Computed values

At the r2SCAN meta-GGA level, hafnium zirconium chromium nitride (Hf2ZrCrN4) in Pmmm, No. 47 shows a density of states within about 0.2 eV of the Fermi energy of 0.296 states/eV per atom, a spin polarization ratio near the Fermi energy of 1.75 %, a VRH shear modulus G of 162.5 GPa, an aggregate Young's modulus Y (VRH) of 403.1 GPa, a maximum local spin moment of 2.752 μ_B and a Hill-averaged Poisson ratio of 0.240. According to DFT-LDA, cesium palladium telluride (Cs2PdTe2) in Immm, No. 71 has a reciprocal of the direction-averaged inverse hole effective mass of 0.846 m_e. At the r2SCAN meta-GGA level, MgCu4Sn in F-43m (-0.75% uniaxial strain along [001]) shows a crystal density of 7.740 g/cm³, a mean distance to the closest neighbouring atom of 2.598 Å, a shortest bond length from Cu to its first coordination sphere of 2.456 Å, a first-shell Cu bond distance (max.) of 2.490 Å and an average transverse strain of 0.231 %. At the SCAN level, vanadium chromium germanide (V6CrGe) in Pm-3, No. 200 shows a heat of formation of -0.22 eV/atom. According to DFT (PBEsol), mercury magnesium sulfide (HgMgS2) in R3m, No. 160 has a stiffness matrix element C13 of 40.97 GPa, a stiffness matrix element C33 of 87.10 GPa, a stiffness matrix element C44 of 14.20 GPa, a Hill-averaged Poisson ratio of 0.371, a polycrystalline P-wave velocity of 4.011 km/s and a shear sound speed (polycrystalline) of 1.815 km/s. According to r2SCAN meta-GGA, manganese nickel molybdenum oxide (Mn2NiMoO6) in R3, No. 146 (remark: doubtful) has an a-axis lattice constant of 5.046 Å, a cell parameter along the c axis of 14.05 Å, a crystal density of 5.798 g/cm³, a mean distance to the closest neighbouring atom of 1.962 Å, a shortest bond length from O to its first coordination sphere of 1.912 Å and a first-shell O bond distance (max.) of 2.191 Å. According to r2SCAN meta-GGA, Sn3SeTe2 in P-3m1 (+0.5% uniaxial strain along [0001]) has a strain-induced change in total energy of 0.123 meV atom⁻¹ and a tension-positive uniaxial stress of 0.260 GPa. According to DFT-LDA, MgPt2 in Fd-3m has a bulk modulus B of 196 GPa. According to DFT (PBEsol), PbMn2STe2 in Imm2, No. 44 (remark: not the ground state) has an average volume per atom of 30.8 A^3/atom. According to r2SCAN meta-GGA, the Nb-Mo compound NbMo8 in I4/mmm, No. 139 has a density of states within about 0.2 eV of the Fermi energy of 0.527 states/eV per atom. According to HSE06+D3, ZrTeFI in R3m (R3m order with 55% unlike pairs) has an energy per atom referenced to the R3m-ordered phase with 40% unlike pairs of 10.65 meV atom⁻¹. At the r2SCAN meta-GGA level, SnCd4Te5 in R3m shows a heat of formation of -0.43 eV/atom. At the DFT (PBEsol) level, SrIr2P2 in I4/mmm shows an average volume per atom of 18.2 A^3/atom. At the OFR2 level, niobium molybdenum selenide (Nb2Mo3Se10) in Cm, No. 8 shows a calculated VBM–CBM gap of 0.00 eV. At the DFT-LDA level, magnesium mercury telluride (MgHgTe2) in C2/c, No. 15 shows a calculated VBM–CBM gap of 0.33 eV. At the r2SCAN meta-GGA level, Hg5Se2Te3 in Immm, No. 71 shows a density of states within about 0.2 eV of the Fermi energy of 0.527 states/eV per atom. In the lab, unstrained InAs (F-43m) shows a density of 5.67 g/cm³. In the lab, unstrained InAs (wurtzite, P63mc) shows a = 4.274 Å. According to r2SCAN meta-GGA, wurtzite InAs in P63mc (+2% uniaxial strain along [0001]) has an a-axis lattice constant of 4.294 Å, a cell parameter along the c axis of 7.225 Å, a crystal density of 5.461 g/cm³, a mean distance to the closest neighbouring atom of 2.649 Å, a shortest bond length from As to its first coordination sphere of 2.649 Å and a first-shell As bond distance (max.) of 2.680 Å. According to HSE06 hybrid DFT, the Pd-Cu-Ga compound Pd2CuGa in P4/mmm, No. 123 (+0.8% biaxial strain in the (001) plane) has an average volume per atom of 14.0 A^3/atom. According to rigid-ion Morse (force field), cobalt tin oxide (CoSnO3) in R-3, No. 148 (-1% uniaxial strain along [0001]) has an average volume per atom of 11.4 A^3/atom. According to r2SCAN meta-GGA, copper cadmium gallium sulfide (CuCdGaS3) in Cc, No. 9 (P1 order with 71% unlike pairs) has an average volume per atom of 20.7 A^3/atom. At the rVV10 level, Mn3FePt4 in P4/mmm (remark: not the ground state) shows a heat of formation of -0.22 eV/atom. According to DFT (PBEsol), copper tin telluride (Cu2SnTe3) in Cmc21, No. 36 (-2% biaxial strain in the (001) plane) has a density of states within about 0.4 eV of the Fermi energy of 0.331 states/eV per atom, a strain-induced change in total energy of 6.818 meV atom⁻¹ and a half-trace of the in-plane stress tensor (compression negative) of -1.935 GPa. At the LAK level, YBiC3N6 in Cm shows a calculated VBM–CBM gap of 2.42 eV. According to HSE06 hybrid DFT, EuAgTeF in P4/nmm, No. 129 has a calculated VBM–CBM gap of 1.92 eV. At the MACE-MPA-0 (machine-learned potential) level, the Pt-Au compound PtAu5 in P-62m, No. 189 shows an average volume per atom of 17.6 A^3/atom. At the r2SCAN meta-GGA level, the Ir-Co-Ni compound IrCo2Ni2 in C2/m, No. 12 shows a density of states within about 0.2 eV of the Fermi energy of 0.983 states/eV per atom, a spin polarization ratio near the Fermi energy of -53.22 % and a maximum local spin moment of 1.964 μ_B. In the lab, Ba2PBr (R-3m) shows a density of 4.33 g/cm³ (anti-α-NaFeO2 type) and a = 4.67, c = 23.38 Å (anti-α-NaFeO2 type). At the HSE06 hybrid DFT level, Ba2PBr in R-3m, No. 166 shows a crystal density of 4.260 g/cm³, a mean distance to the closest neighbouring atom of 3.269 Å, an a-axis lattice constant of 4.687 Å and an average P-site bond length (6 nearest neighbors) of 3.179 Å. At the WC level, H3GaNF3 in Aem2, No. 39 (+0.75% biaxial strain in the (010) plane) shows a calculated minimum direct energy gap of 5.585 eV. As measured, NiSeO4 (Cmcm) has a volume of 11.58 Å³/atom (diffraction). At the r²SCAN+rVV10 level, NiSeO4 in Cmcm (remark: not the ground state) shows an average volume per atom of 11.4 A^3/atom. According to DFT (PBEsol), the Li-Sn compound Li7Sn in P-1, No. 2 has an average volume per atom of 18.4 A^3/atom. According to HSE12s, Au3Cd2AsO6 in C2/m has a calculated VBM–CBM gap of 0.95 eV. According to HSE06+D3, C20H13Br2Sb in P-1, No. 2 (remark: doubtful) has an electron effective mass of 4.08 m_e.